Computed values

Formula & Symmetry & Method & Volume [Å³ per atom] & experiment \\
\hline
wurtzite zinc oxide & #186 & LDA & 11.4 & volume = 11.90 Å³/atom (293 K, diffraction) \\